cubic InTi₃B in Pm3̄m, cubic | r2SCAN | density 5.557 g/cm³ | ⟨dNN⟩ 2.337 Å | a 4.317 Å | average distance from the Ti site to its 2 nearest neighbors 2.159 Å
orthorhombic GaY₄As₅ in Imm2, orthorhombic | optB88-vdW | calculated Eg^dir 1.265 eV
triclinic In₂YCsI₂Br₄ in P1, triclinic | PBEsol | orientationally averaged effective hole mass (harmonic average) 0.634 mₑ | G_Hill 4.23 GPa | polycrystalline Young's modulus (Hill) 10.96 GPa | ω_max(Γ) of the simulation cell 196.1 cm⁻¹ | Poisson's ratio (Voigt–Reuss–Hill average) 0.297 | speed of sound (longitudinal, polycrystalline) 1.812 km/s
hexagonal AlZnV₄N₂ in P6̄m2, hexagonal | PET-OMat-S (machine-learned potential) (remark: without LO-TO splitting) | highest-frequency Γ mode without LO–TO splitting 601 cm⁻¹
monoclinic Te₃SeO₈ in C2, monoclinic | HSEsol | volume 14.2 A^3/atom [observed: Te3SeO8 (P-1): volume = 14.64 Å³/atom (diffraction)]
trigonal PdBaSbO₆ in P312, trigonal | HSE06 | density of states within about 0.2 eV of the Fermi energy 0.485 states/eV per atom
rhombohedral ordered Ta₀.₇₅Nb₀.₂₅S₂ in R3̄m, rhombohedral | HSE06+D3(BJ) | volume 18.5 A^3/atom
monoclinic NO₂, P = 4 GPa | HSE06+D3 | calculated Eg^dir 4.199 eV
tetragonal AgYF₄ in P4/mmm, tetragonal | PBEsol | total (electronic + ionic) dielectric constant 9.5
triclinic InNaP₂Se₃S₃ in P1, triclinic | HSE06+D3 | calculated energy gap 2.49 eV
orthorhombic Al₂Ga₂As₃Sb in Cmm2, orthorhombic | HSE06 | ΔHf -0.45 eV atom⁻¹
hexagonal MoN₂ in P6₄22, hexagonal | PBEsol | volume 20.5 A^3/atom
monoclinic Pb₄S₃O in Pm, monoclinic | rVV10 | density 7.367 g/cm³ | ⟨dNN⟩ 2.674 Å | a 6.002 Å | b-axis lattice constant 5.885 Å | c-axis length 6.006 Å | conventional-cell β 91.08 deg
monoclinic Al₂Ni₂Co₄NbTi₃ in Cm, monoclinic | r2SCAN | volume 12.8 A^3/atom
monoclinic NbSi₃C₄ in Cm, monoclinic | r2SCAN | average distance from the Nb site to its 4 nearest neighbors 2.076 Å
orthorhombic Zn₃HgS₂Se₂ in Pmm2, orthorhombic | PBEsol | polycrystalline transverse sound velocity 2.102 km/s | Debye temperature derived from elastic moduli 249.8 K